First-principles data

pyrophanite (MnTiO3) (R-3) | r2SCAN meta-GGA | largest spin moment on one atom 4.435 μB; vs experiment: ordered moment = 4.55 μB (powder, for Mn, 4.2 K, neutron diffraction)